- CeCu2O4 [I41/a, #88]: r2SCAN+U mean atomic volume 11.4 A^3/atom
- WSi2 [Pnma, #62]: DFT-r2SCAN lowest optical phonon frequency ω_opt(Γ) 138 1/cm, ω_max(Γ) without LO-TO splitting 475 1/cm [observed: WSi2 (I4/mmm): highest zone-centre phonon 450 cm⁻¹ (film, Raman scattering)]
- Cs2BaI4 [R-3, #148]: DFT-r2SCAN net magnetic moment μ 0.00 μ_B/atom
- La2CuIn [Fm-3m]: DFT-PBEsol ρ_calc 7.05 g/cm^3, signed distance to the hull of all other phases (positive above) 117 meV atom⁻¹, D(EF) 1.21 per eV per atom
- Sr3YFe4Sn12 [Pm-3n]: DFT-r2SCAN ΔEf -0.17 eV per atom
- Ru3P4 [C2/c]: r2SCAN+rVV10 ρ_calc 6.96 g/cm^3, signed distance to the hull of all other phases (positive above) 217 meV atom⁻¹, energy of cohesion 5.35 eV per atom, D(EF) 0.32 per eV per atom
- Ca5V3O13 [P63/m, #176]: DFT-r2SCAN stabilization energy of the most stable spin configuration found, collinear or not, relative to the trial's own configuration 0.0 meV per magnetic atom, energy lowering due to spin noncollinearity with the structure frozen 0.0 meV per magnetic atom, energy lowering from the most stable collinear to a non-collinear spin structure 0.0 meV per magnetic atom, noncoplanar stabilization energy relative to the most stable coplanar or collinear spin configuration 0.0 meV per magnetic atom, energy of the FM state above the lowest magnetic order (collinear or noncollinear) 12 meV per magnetic atom, magnetisation μ₀M with spins free to rotate 0.00 T
- Mn2Pt [I4/mmm, #139]: DFT-r2SCAN largest atom-resolved magnetic moment 3.95 Bohr magnetons, μ0M 0.00 T, magnitude of the spin polarisation P at the Fermi energy 0.00 %, min(E_non-FM) − EFM -306 meV per magnetic atom